- zinc blende GaBi, +0.5% axial strain in the [110] direction: PET-OMAD-S (machine-learned potential) total energy per atom referenced to zero strain 0.100 meV per atom, σ (uniaxial, tension positive) 0.209 GPa
- K2Mn2Ta4O13 (C2/m): PBE+U cell parameter a 16.90 Å, cell length b 3.913 Å, lattice parameter c 9.634 Å, lattice angle β of the conventional cell 101.0 degrees
- wurtzite LiBr (P63mc, hexagonal): DFT (PBEsol) lowest zone-centre optic mode frequency (negative when imaginary) 42.77 cm^-1, mean clamped-ion dielectric constant 2.845, static refractive index n(0) averaged over directions 1.687, optical anisotropy Δn (ne − no) 0.013; vs observed: LiBr (Fm-3m): electronic permittivity 3.16 (293 K); LiBr (cubic, Fm-3m): refractive index 1.784 (at 589 nm)
- Fe2Co2PtNi (P4mm, tetragonal), +1.2% (001) biaxial strain: DFT (PBE) ε⊥ (normal to the (001) plane) -1.759 %
- Sc2AlBi3 (P-6m2, hexagonal): MACE-MPA-0 (machine-learned potential) E_form -0.30 eV per atom
- NiCu (Pm-3m): DFT (LDA) (remark: doubtful: it includes the strain energy of another functional's geometry) E − E(CuPt-type) 80.08 meV per atom
- Al3NPAs (P3m1, trigonal), +1.5% axial strain in the [0001] direction: MACE-MPA-0 (machine-learned potential) total energy per atom referenced to zero strain 2.086 meV per atom, σ (uniaxial, tension positive) 2.493 GPa
- perovskite-type YRh3B (Pm-3m): PET-OMat-S (machine-learned potential) volume 14.8 A^3/atom; vs observed: volume 14.44 Å³/atom (diffraction)
- Cr3B4 (Immm, orthorhombic): MS2 mean density of states in a window of roughly ±0.2 eV centred on EF 0.556 states/eV per atom
- InGaAl2N4 (P3m1, trigonal), +1% axial strain in the [1-100] direction: DFT (LDA) calculated minimum direct band gap 1.387 eV
- Pd3Sn (Pmmn, orthorhombic), -0.8% (100) biaxial strain: PET-OMat-S (machine-learned potential) volume 16.3 A^3/atom; vs observed: unstrained Pd3Sn (Pm-3m): volume 15.71 Å³/atom (diffraction)
- AgCd2AlS4 (Pmn21, orthorhombic): PET-MAD-S 1.6 (machine-learned potential) G_VRH 17.72 GPa, E_Hill 48.54 GPa, Poisson's ratio from the Hill-averaged bulk and shear moduli 0.369, longitudinal sound speed in the polycrystalline material 4.433 km/s, transverse wave speed cT in a polycrystalline solid 2.018 km/s, Debye temperature from elastic wave velocities 237.2 K
- NiO (R-3m, rhombohedral), +2.4% (11-20) biaxial strain: MACE-MPA-0 (machine-learned potential) volume 9.9 A^3/atom; vs observed: unstrained NiO (Fm-3m): volume 9.12 Å³/atom (diffraction)
- Ba2SnTaO6 (P4/mmm, tetragonal): MACE-MPA-0 (machine-learned potential) (remark: without LO-TO splitting) top zone-centre optical mode 554 cm^-1
- InGaScAlO6 (Cm, monoclinic), +2.4% (001) biaxial strain, out-of-plane dimension fixed: DFT (r2SCAN) harmonic mean of the directional hole effective masses 2.911 m₀
- SnSi2 (I-4m2): DFT (PBE) c33 107.1 GPa, c44 52.00 GPa, Poisson's ratio from the Hill-averaged bulk and shear moduli 0.228, HV (empirical estimate) 6.487 GPa, longitudinal sound speed in the polycrystalline material 5.628 km/s, transverse wave speed cT in a polycrystalline solid 3.342 km/s